First-principles data

## Pd₂AsSe₃ (space group No. 12)
r²SCAN results
V/N: 19.9 Å3/atom

## Sr₂NiPt₃Sn₄ (space group No. 115)
r²SCAN results
V/N: 22.7 Å3/atom

## scheelite-type NaIO₄
r²SCAN results
V/N: 13.9 Å3/atom
experimental value: volume = 14.18 Å³/atom (diffraction)

## CuFeI2Br2 (space group P1)
r2SCAN+U+rVV10 results
V/N: 31.6 Å3/atom

## ScCu₄ZnGa₂ (space group No. 166)
r²SCAN results
V/N: 14.1 Å3/atom

## V₅Mo₄Co (space group No. 123)
r²SCAN results
V/N: 13.9 Å3/atom

## Y₆Pd₂C (space group No. 14)
r²SCAN results
V/N: 25.0 Å3/atom

## SrLaPt₂P₂ (space group No. 194)
r²SCAN results
V/N: 21.6 Å3/atom

## Cs₂Ag₂GeS₄ (space group No. 70)
r2SCAN+rVV10 results
V/N: 28.5 Å3/atom

## Sr₂LaNi₄Ga₂ (space group No. 12)
r²SCAN results
V/N: 20.6 Å3/atom

## SrNpO₄ (space group No. 12)
r²SCAN results
V/N: 13.8 Å3/atom

## Y₃RhIr₂InSn₂ (space group No. 38)
r²SCAN results
V/N: 21.0 Å3/atom

## Sr₃PtIn (space group No. 12)
r²SCAN results
V/N: 35.5 Å3/atom

## Ba₂Pd₄InGe (space group No. 164)
r²SCAN results
V/N: 24.8 Å3/atom

## Sc₃FeGa₃Ge₂ (space group No. 189)
r²SCAN results
V/N: 16.9 Å3/atom

## K₄(O₂)F₆ (space group No. 2)
r²SCAN results
V/N: 19.2 Å3/atom

## Ni8Ga2B (space group Immm)
r²SCAN results
V/N: 10.7 Å3/atom

## Cr₄Rh₂Ir₃ (space group No. 12)
r²SCAN results
V/N: 13.7 Å3/atom

## KBr₄ (space group No. 2)
r2SCAN+rVV10 results
V/N: 33.4 Å3/atom

## Na₆HgF₈ (space group No. 225)
r²SCAN results
V/N: 13.6 Å3/atom

## CaCu₂Al₂ (space group No. 139)
r²SCAN results
V/N: 18.2 Å3/atom

## La₃PuO₈ (space group No. 63)
r²SCAN results
V/N: 14.8 Å3/atom

## CuAlGe₂S₆ (space group No. 15)
r²SCAN results
V/N: 22.2 Å3/atom

## SrScRh₄ (space group No. 216)
r²SCAN results
V/N: 17.5 Å3/atom